Computed values

compound	space group	case	functional	remark	result	measured
Bi1 In1 Se8 Ta2	P2, monoclinic	pressurized to 0.5 GPa	MACE-MPA-0+D3(BJ) (machine-learned potential)	-	volume 24 Å³ per atom	-
3C-SiC	F-43m	+2% uniaxial strain along [110]	HSE06@PBE	-	calculated smallest direct gap 5.590 eV	unstrained SiC (cubic, F-43m): smallest direct gap 6.0 eV (300 K)
ordered Zr0.5Ti0.5O2	C2/m, monoclinic	biaxially strained by +1.5% in the (010) plane	DFT (PBEsol)	without LO-TO splitting	highest zone-center phonon 814 cm⁻¹	unstrained Zr0.5Ti0.5O2 (zirconium titanate, Zr/Ti disordered, Pbcn): highest zone-centre phonon 790 cm⁻¹ (powder, Raman spectroscopy)
Cl1 I2 K3	P-3m1, trigonal	biaxially strained by -2.4% in the (11-20) plane	r2SCAN meta-GGA	without LO-TO splitting	highest zone-center phonon 161 cm⁻¹	-
manganese chloride	Fm-3m, cubic	-	rev-vdW-DF2	not the ground state	volume 21 Å³ per atom	-
La3 Lu1 O6	Pm, monoclinic	-	DFT (PBEsol)	-	volume 15 Å³ per atom	-
SnS	Pnma	-2.4% biaxial strain in the (010) plane, other dimensions held	DFT (PBEsol)	without LO-TO splitting	highest zone-center phonon 283 cm⁻¹	-
P3 Rb2	Fmmm, orthorhombic	same cell size and shape as Rb2As3	DFT (PBE)	-	calculated smallest direct gap 0.826 eV	-
InGaO3	R32	-	DFT (PBE)	-	volume 12 Å³ per atom	InGaO3 (P63/mmc): volume 11.42 Å³/atom (diffraction)
In2Al2As3Sb	R3m	-	SevenNet-0 (machine-learned potential)	-	volume 28 Å³ per atom	-
As1 Br1 Zn2	R3m, rhombohedral	-	vdW-DF	without LO-TO splitting	highest zone-center phonon 235 cm⁻¹	-
ordered W0.5Mo0.5O2	P2/c, monoclinic	-	DFT (PBE)	-	formation energy -1.9 eV per atom	-
Al1 Au1 O6 Zr2	Pmm2, orthorhombic	-	SevenNet-0 (machine-learned potential)	without LO-TO splitting	highest zone-center phonon 887 cm⁻¹	-
Mo3 Re1 S6 Se2	P-6m2, hexagonal	+1.5% strain along [1-100], no Poisson relaxation	PBE+D3(BJ)	-	magnetic moment 0.0 μB per atom	-
Nb1 Si8 Ti2 Zr1	Pm, monoclinic	[100] axis strained uniaxially by +1%	PET-OMAD-S (machine-learned potential)	-	energy relative to the unstrained cell 0.774 meV/atom; uniaxial stress, positive in tension 1.690 GPa	-
Ge2 S3 Sn1	P3m1, trigonal	-	r2SCAN meta-GGA	doubtful: it relaxed to a cell whose proportions differ from the given one's by over 8%	volume 23 Å³ per atom	-
Bi1 Sn1	I-4m2, tetragonal	biaxially strained by +1.2% in the (100) plane	r2SCAN meta-GGA	-	density of states within about 0.2 eV of the Fermi level 0.538 states/eV per atom; mean Fermi velocity 10.92 10⁵ m/s; energy relative to the unstrained cell 2.148 meV/atom; mean in-plane stress, positive in tension 0.827 GPa	-
tetragonal silicon disulfide	-	-	DFT (PBE)	-	formation energy -0.7 eV per atom	SiS2 (Ibam): formation enthalpy -250 kJ/mol (298 K, thermochemical tables)
S1 Se3 Sn6 Te2	C2/m, monoclinic	-	r2SCAN meta-GGA	-	mean distance from the Sn site to its 6 nearest neighbours 3.056 Å	-
SnGeSi4	P3m1	+1.5% uniaxial strain along [1-100], other dimensions held	MACE-MPA-0 (machine-learned potential)	-	energy relative to the unstrained cell 1.971 meV/atom; uniaxial stress, positive in tension 1.795 GPa	-
ordered Cd0.6Hg0.4S0.6Se0.4	R3m, rhombohedral	biaxially strained by -0.5% in the (0001) plane	r2SCAN meta-GGA	without LO-TO splitting	highest zone-center phonon 286 cm⁻¹	-
ordered Zr0.5Hf0.5N	P-6m2, hexagonal	-	PW91	doubtful	mean Fermi velocity 4.635 10⁵ m/s	-
ordered Cd0.25Hg0.25Zn0.5Te	Cm, monoclinic	[010] axis strained uniaxially by +3%	Stillinger-Weber (force field)	-	volume 31 Å³ per atom	-
Ir1 O3 Ti1	R3, rhombohedral	-	PET-OMat-S (machine-learned potential)	without LO-TO splitting	highest zone-center phonon 534 cm⁻¹	-
Ge5 Sn2 Te7	C2/m, monoclinic	-	PET-OMAD-S (machine-learned potential)	-	volume 27 Å³ per atom	-
B2 In1 N3	P63/mcm, hexagonal	-	DFT-LDA	-	volume 12 Å³ per atom	-
Au1 Hg1 Ni6	P-6m2, hexagonal	biaxially strained by +0.75% in the (11-20) plane	DFT (PBEsol)	-	calculated band gap 0.0 eV	-
Al2 Ca1 Ge2	P-3m1, trigonal	[0001] axis strained uniaxially by +0.8%	DFT-LDA	-	density of states within about 0.2 eV of the Fermi level 0.117 states/eV per atom; energy relative to the unstrained cell 0.432 meV/atom; uniaxial stress, positive in tension 0.779 GPa	-
LuYO3	P3m1	-	SevenNet-l3i5 (machine-learned potential)	-	elastic constant C44 75.41 GPa; Poisson's ratio (Hill average) 0.387; longitudinal speed of sound in a polycrystal 4.970 km/s; transverse speed of sound in a polycrystal 2.133 km/s; elastic Debye temperature 302.6 K	-
ordered Ta0.5Nb0.5C	C2/m, monoclinic	ordered, space group R-3m	PET-MAD-S 1.6 (machine-learned potential)	-	energy relative to the Cm order -1.409 meV/atom	-
CdHgSTe	P3m1	+0.5% uniaxial strain along [0001]	SevenNet-0+D3(BJ) (machine-learned potential)	-	volume 30 Å³ per atom	-
Hg2SSe	P4/nmm	-	DFT (PBEsol)	-	density 9.792 g/cm³; mean distance to the nearest neighbour 2.714 Å; lattice constant a 3.946 Å; lattice constant c 11.16 Å; mean distance from the Hg site to its 6 nearest neighbours 2.790 Å	-